Computed values

Formula; Symmetry; Case; Method; Remark; net magnetic moment μ [μ_B/atom]; experimental value
VFeB; P-62m; -; MS2; doubtful; 0.2; -
FePd; R-3m; -; WC; -; 1.6; Fe0.5Pd0.5 (alloy, Fm-3m): saturation moment per atom = 1.604 μB
Fe3CoB4; Pm; -; DFT-PBE; -; 0.4; -
Ru2Co4NiPt; P2/m; -; DFT (LDA); -; 0.8; -
VCu3Cs2F12; C2/m; -; PBE+U; -; 0.0; -
chromium disulfide; P-3m1; -; rVV10; -; 0.7; -
GaFeO2I2; -; 2D form; PBE+U; -; 0.0; -
MnRh2Lu; Fm-3m; -; r²SCAN+rVV10; -; 1.1; -
AlFe3H; Pm-3m; -; DFT-r2SCAN; -; 1.4; -
NiZrAs; Pnma; -; DFT-PBE; -; 0.0; -
MnCo2Pt3Ni2; P4mm; -; DFT-PBEsol; -; 0.8; -
Fe2GeO; Cmmm; -; SCAN; -; 1.4; -
fcc nickel; -; -; DFT-PBE; -; 0.6; saturation moment per atom = 0.606 μB (extrapolated to 0 K)
MnSTe; P-6m2; -; DFT-PBEsol; -; 0.4; -
ZrTiCrN3; Imm2; -2% (001) biaxial strain; DFT-PBE; -; 0.4; -
NiCuO4; -; 2D form, biaxial in-plane strain ε = +1%; DFT-r2SCAN; -; 0.2; -
HfTiV2O8; P2; -; RPBE; -; 0.2; -
beta-MnNi; -; -4.5% [111] uniaxial strain; PW91; -; 2.1; -
Gd3Ru6B2Sn2; P-62m; -; PBE+U; -; 1.6; -
Fe3Al; Fm-3m; -; DFT-PBE; -; 1.5; saturation moment per atom = 1.3 μB
NiCoFe2; Pmm2; -; DFT-PBEsol; -; 1.9; -
distrontium rhodate; I4/mmm; -; r²SCAN+rVV10; -; 0.2; -
dhcp Co; P63/mmc; -; DFT-PBEsol; -; 1.6; Co (phase not stated): saturation moment per atom = 1.72 μB (saturation moment)
mercury chromium sulfide; Fd-3m; -1% [001] uniaxial strain; DFT-PBEsol; -; 0.9; unstrained HgCr2S4 (spinel, Fd-3m): saturation moment per atom = 0.757 μB (4 K)